Calculated properties

WC predicts that MnF3 (R-3c) (in the CoF3 lattice) has a largest spin moment on one atom of 3.651 μB. In the lab, unstrained MnF3 (monoclinic, C2/c) shows an ordered moment of 4 μB (for Mn, 4.2 K).

r2SCAN gives Al5N4P (I-4m2) a lattice constant a of 3.255 Å, a lattice constant c of 22.68 Å, a density of 3.067 g/cm³ and a mean distance to the nearest neighbour of 1.958 Å.

rVV10 predicts that Co2CrSe4 (P-42m) (on the lattice of Co2CrS4) (remark: without LO-TO splitting) has a highest zone-center phonon frequency of 380 cm⁻¹.

r2SCAN gives BAlAs2 (Pmm2) (+3% biaxial strain in the (001) plane) an energy relative to the unstrained cell of 17.29 meV/atom and a mean in-plane stress, positive in tension of 4.925 GPa.

r²SCAN+rVV10 gives Co2AlSi2 (P-3m1) (+2% biaxial strain in the (0001) plane) a calculated band gap of 0.00 eV.

HSE06 predicts that ordered Al0.5Ga0.5Sb0.25As0.75 (Pmm2) (ε_biax = +1.5% in the (001) plane, all other strains zero) (remark: without LO-TO splitting) has a highest zone-center phonon frequency of 367 cm⁻¹.

PBEsol predicts that ordered Ga0.8Al0.2P0.6As0.4 (R3m) ((10-10) in-plane biaxial strain of +1.5%) (remark: doubtful) has a mean electronic relative permittivity of 11.34 and a long-wavelength refractive index (mean over directions) of 3.368.

HSE06 gives zircon ScVO4 a calculated band gap of 4.16 eV. When it is measured, the optical gap is 3.49 eV (77 K, lowest band of the luminescence excitation spectrum).

optB86b-vdW gives Ti4Mo (R-3m) a calculated band gap of 0.00 eV.

PBEsol predicts that ordered Sr0.5Ba0.5CuAs (P-3m1) has a formation energy of -0.79 eV per atom.

HSE06 predicts that CoSi (Pnma) (uniaxial strain ε = -0.5% along [010]) has a volume of 11.1 Å³ per atom.

r2SCAN predicts that TiOs2Sn (Fm-3m) has a formation energy of -0.32 eV per atom.